Calculated properties

compound & symmetry & system & method & remark & result & lab value \\
\hline
HfNb$_{2}$CN$_{2}$ & I4mm, #107 & on the lattice of TiNb2CN2 & PBE & - & average nearest-neighbor distance ⟨d$_{NN}$⟩ 2.151 angstrom; Hf-site bond length averaged over the 6 nearest neighbours 2.189 angstrom & - \\
IrNi3Si4 & Pmc21 & - & PBE+rVV10L & - & density of electronic states g(E) within roughly 0.4 eV on either side of the Fermi level 0.300 states/eV per atom & - \\
TaMoCo$_{3}$Ni$_{3}$ & Pm, #6 & -2.25% biaxial strain in the (001) plane, other dimensions held & PBE & - & average nearest-neighbor distance ⟨d$_{NN}$⟩ 2.451 angstrom; shortest center-to-vertex distance in the Mo coordination polyhedron 2.482 angstrom; longest Mo bond length in the first coordination shell 2.603 angstrom & - \\
TiCoCu$_{2}$ & P4mm, #99 & +0.5% biaxial strain in the (001) plane & PBEsol & - & volume 12 Å^3/atom & - \\
famatinite Cu3SbS4 & I-42m & -3% biaxial strain in the (100) plane & PBEsol & - & volume 19 Å^3/atom & unstrained Cu3SbS4 (I-42m): volume = 19.55 Å³/atom (diffraction) \\
ordered W$_{0.5}$Mo$_{0.5}$Co$_{3}$ & P$\bar{6}$m2, #187 & +3.6% shear strain between [1-100] and [0001] & PET-OMat-S (machine-learned potential) & - & strain energy E$_{s}$ 5.416 meV/atom; shearing stress 4.217 GPa & - \\
Fe$_{2}$Co$_{3}$Pd$_{3}$ & Pmmm, #47 & - & PBE & - & ρ 9.726 g/cm^3; average nearest-neighbor distance ⟨d$_{NN}$⟩ 2.579 angstrom; a-axis lattice constant 3.712 angstrom; lattice parameter b 3.767 angstrom; lattice constant c 7.421 angstrom; Pd-site bond length averaged over the 12 nearest neighbours 2.652 angstrom & - \\
ordered LiCl$_{0.5}$I$_{0.5}$ & R$\bar{3}$m, #166 & -1.2% biaxial strain in the (10-10) plane & LDA & - & static dielectric constant κ 15 & - \\
InBNP & P3m1, #156 & - & LDA & without LO-TO splitting & highest Γ-point phonon frequency 803 cm^-1 & - \\
bismuth trifluoride & Pm$\bar{3}$m, #221 & - & PET-OMAD-S (machine-learned potential) & - & arithmetic mean of the Voigt and Reuss shear moduli 22.30 GPa; modulus of elasticity (Hill average) 60.01 GPa; elastic constant C$_{11}$ 170.1 GPa; elastic constant C$_{12}$ 12.18 GPa; elastic constant C$_{44}$ 5.95 GPa; Poisson's ratio (Voigt–Reuss–Hill average) 0.346 & - \\
ordered Ta$_{2.5}$Nb$_{2.5}$N$_{6}$ & P321, #150 & on the lattice of Ta5V5N12 & HSE06 & - & calculated bandgap energy 0.0 eV & - \\
niobium oxyphosphate & P4/nmm, #129 & +6.75% shear strain between [001] and [100] & HSE06@PBE & - & calculated bandgap energy 5.3 eV & - \\
ordered Cd$_{0.5}$Hg$_{0.5}$Br$_{2}$ & P$\bar{4}$m2, #115 & - & PBE+D3(BJ) & - & volume 33 Å^3/atom & - \\
ordered Mg$_{0.5}$Hg$_{0.5}$S & P$\bar{4}$m2, #115 & -2.4% biaxial strain in the (001) plane & GW (G₀W₀@PBE) & - & calculated bandgap energy 2.0 eV & - \\
CdZn$_{2}$S$_{3}$ & I$\bar{4}$m2, #119 & - & PBE & - & calculated lowest direct band-gap energy E$_{dir}$ 1.533 eV & - \\
ordered CdSe$_{0.5}$Te$_{0.5}$ & R3m, #160 & +2.4% biaxial strain in the (0001) plane, other dimensions held & bond-order (force field) & - & strain energy E$_{s}$ 11.18 meV/atom; mean in-plane stress σ$_{∥}$ (positive = tensile) 2.280 GPa & - \\
ordered KTa$_{0.5}$Nb$_{0.5}$O$_{3}$ & C2, #5 & - & PBEsol & - & volume 16 Å^3/atom & - \\
ordered Mg$_{0.5}$Zn$_{0.5}$Se & P3m1, #156 & - & PBEsol & - & Debye temperature from elastic constants 245.9 K & - \\
Al$_{4}$Cl$_{7}$ & R$\bar{3}$m, #166 & at 4 GPa & r2SCAN & - & a-axis lattice constant 6.569 angstrom; lattice constant c 40.43 angstrom; ρ 2.348 g/cm^3; average nearest-neighbor distance ⟨d$_{NN}$⟩ 2.341 angstrom; mean first-shell distance at the Al site 2.612 angstrom & - \\
B$_{7}$N$_{6}$As & I$\bar{4}$m2, #119 & - & PBEsol & - & volume 7 Å^3/atom & - \\
ZnPb$_{4}$SSe$_{4}$ & I4mm, #107 & - & PBE & - & average electron effective mass 0.23 m_0 & - \\
Mn$_{4}$PdO$_{5}$ & P2/m, #10 & - & r2SCAN & - & largest on-site spin moment 4.420 Bohr magnetons & - \\
hexagonal close-packed ruthenium & - & -3.6% biaxial strain in the (11-20) plane & PBEsol & - & volume 13 Å^3/atom & unstrained Ru (P63/mmc): volume = 13.55 Å³/atom (diffraction) \\
AsGaSe$_{2}$Te & R3m, #160 & - & PBE+D3(BJ) & - & volume 24 Å^3/atom & - \\
SiGe$_{2}$N$_{4}$ & P2$_{1}$/m, #11 & +6.75% shear strain between [001] and [010] & PBE+D3 & - & directionally averaged hole effective mass (harmonic mean) 1.242 m_0 & - \\
CaF2 & Fm-3m & +2% biaxial strain in the (001) plane & WC & - & volume 14 Å^3/atom & unstrained CaF2 (Fm-3m): volume = 13.59 Å³/atom (diffraction) \\
SnSi5Ge6 & Pm & +5.4% shear strain between [010] and [100] & HSE06 & - & calculated bandgap energy 0.5 eV & - \\
layered hexagonal aluminum nitride & P6$_{3}$/mmc, #194 & -1.2% uniaxial strain along [0001] & MACE-MPA-0+D3(BJ) (machine-learned potential) & - & volume 10 Å^3/atom & unstrained AlN (P63mc): volume = 10.43 Å³/atom (diffraction) \\
nickel monosilicide & F$\bar{4}$3m, #216 & at 12 GPa & PBEsol & - & a-axis lattice constant 4.934 angstrom; ρ 4.799 g/cm^3; average nearest-neighbor distance ⟨d$_{NN}$⟩ 2.136 angstrom; Ni-site bond length averaged over the 4 nearest neighbours 2.136 angstrom & NiSi (Pnma) at ambient pressure: density = 5.92 g/cm³ \\
GeSi$_{3}$C$_{3}$Sn & P3m1, #156 & at 6 GPa & LDA & - & density of electronic states g(E) within roughly 0.2 eV on either side of the Fermi level 0.234 states/eV per atom & - \\
Cs$_{2}$SrV$_{4}$O$_{12}$ & P4/mmm, #123 & - & LDA & - & calculated bandgap energy 2.5 eV & - \\
LaYTaNbO8 & P2 & - & PBE & - & calculated bandgap energy 3.6 eV & - \\